Calculated properties

delafossite PdRhO2 by PBEsol+DMFT -> max. long-lived d moment (PM state) 0.115 μ_B, largest instantaneous d-shell magnetic moment 1.033 μ_B, quasi-particle mass in units of the bare band mass 1.284
tetragonal MnYbSb2 in P4/nmm, tetragonal by r²SCAN (remark: 4f levels left out) -> maximum local spin moment 4.043 μ_B; vs experiment: MnYbSb2 (orthorhombic Pnma): ordered moment = 3.17 μB (single crystal, for Mn, single-crystal neutron diffraction)
trigonal Y2Cs2S3Te(11-20) in P3m1, trigonal, 10.3 Å thin film by HSE06 -> electron affinity (EA) 1.59 eV
tetragonal ZnPdLaGe2 in I-4m2, tetragonal, In substitutional on Zn (In_Zn), substitution level 1/5 by HSE06 -> density of electronic states g(E) within roughly 0.4 eV on either side of the Fermi level 0.181 states/eV per atom
Fr3Cu3As2 in R-3m, Sn substituting for As, 1 in 8 by PBEsol -> substitution energy 1.40 eV
monoclinic Al2ScN3 in Cm, monoclinic by SCAN -> calculated energy gap 3.94 eV
hexagonal Zn3Ni2Zr in P6/mmm, hexagonal, neutral vacant Zr site (Va_Zr), 36-atom simulation cell, with respect to the elemental phases by r²SCAN -> E_f 4.36 eV
tetragonal Pd5MgTe in P4/mmm, tetragonal by PBEsol+DMFT -> max. long-lived d moment (PM state) 0.016 μ_B, largest instantaneous d-shell magnetic moment 0.611 μ_B
InAl3P3Sb in R3m, neutral In vacancy, 32-atom cell by HSE06 (remark: doubtful: the moment doesn't fit the electron count, so bands are partly filled on this k-mesh) -> calculated largest gap near EF 0.789 eV, calculated ε(lowest unoccupied) − ε(highest occupied) 0.000 eV, net spin magnetic moment per cell 2 μ_B, maximum local spin moment 0.246 μ_B
orthorhombic Sn2PbTe3 in Immm, orthorhombic, neutral antisite Pb on the Sn sublattice (Pb_Sn), supercell size: 30 atoms by r²SCAN (remark: doubtful: the cells may differ in a second way, such as a distortion that only some of them made, so their differences needn't come from the stated change) -> calculated largest gap near EF 0.472 eV, calculated ε(lowest unoccupied) − ε(highest occupied) 0.472 eV
monoclinic VSi2O6(001) in C2/c, monoclinic, 7.5 Å thin film by HSE12s (remark: doubtful: this k-mesh is coarse for a metal) -> E_vac − EF 6.67 eV
CdHg3Te4 in Pmn21, Sb substituting for Te (site 2 of 3), 1 in 16 by r²SCAN -> a-axis length 9.233 Å, b lattice parameter 8.018 Å, c lattice constant 7.637 Å, average distance from the impurity site to the 4 nearest atoms 2.738 Å, lattice volume change on a per-atom basis -0.417 %
rhombohedral Ga4Pd2RhBa(11-20) in R-3m, rhombohedral, 6.4 Å thin film by r²SCAN -> mean nearest-neighbour distance 2.636 Å, height difference between the highest and lowest nuclei in the film 4.638 Å, minimum interatomic distance 2.464 Å
AgNCO in R-3, S substituting for O, 1 in 6 by PBEsol -> calculated largest gap near EF 1.924 eV, calculated ε(lowest unoccupied) − ε(highest occupied) 1.924 eV
orthorhombic ZrMnCu2S4 in Fmm2, orthorhombic, Zn substitutional on Cu (Zn_Cu), substitution level 1/8 by PBEsol -> a-axis length 7.616 Å, b lattice parameter 7.611 Å, c lattice constant 10.76 Å, average distance from the impurity site to the 4 nearest atoms 2.324 Å, lattice volume change on a per-atom basis 0.424 %
cubic RuMg2H6(111) in Fm-3m, cubic, 7.6 Å thin film by HSE12 -> E_vac − E_VBM 6.38 eV
SrAl2Te4, (100) film, about 12 Å thick (on the ordered crystal's own axes), with Se for the outermost Te by HSEsol -> E_vac − E_VBM 5.92 eV
tetragonal NiMnYGe2(100) in I-4m2, tetragonal, 6.0 Å thin film by r²SCAN -> E_vac − EF 4.05 eV
orthorhombic Fe4Ti3P4 in Immm, orthorhombic, Mn substitutional on Ti (Mn_Ti) (6-fold site), substitution level 1/9 by r²SCAN (remark: doubtful: the cells may be in different spin or electronic states, so their differences needn't come from the stated change) -> density of electronic states g(E) within roughly 0.4 eV on either side of the Fermi level 0.615 states/eV per atom, near-EF spin polarization -15.54 %, net spin magnetic moment per cell 9.198 μ_B
MgTi2Rh3 in P4/mmm, neutral Rh vacancy (next to 4 Mg, 6 Rh and 4 Ti), 24-atom cell, from the pure elements by r²SCAN -> E_f 2.42 eV
Ti5NbC2N4 in P3m1, neutral C vacancy (site 1 of 2), 48-atom cell, from the pure elements by r²SCAN (remark: doubtful: the cells may differ in a second way, such as a distortion that only some of them made, so their differences needn't come from the stated change) -> E_f 1.32 eV
RhPt2, (001) film, about 12 Å thick, with Ni for the outermost Pt by HSE06 -> density of electronic states g(E) within roughly 0.2 eV on either side of the Fermi level 0.444 states/eV per atom, near-EF spin polarization -62.61 %, maximum local spin moment 1.402 μ_B
Sr4Ag in Fdd2, (010) surface, 7.5 Å film by PET-OMAD-S (machine-learned potential) -> specific surface energy 0.41 J/m^2
tetragonal In2Ru in P4/mmm, tetragonal, Ag substitutional on In (Ag_In), substitution level 1/16 by vdW-DF3-opt2 (remark: doubtful: it includes the strain energy of another functional's geometry) -> substitution energy 0.60 eV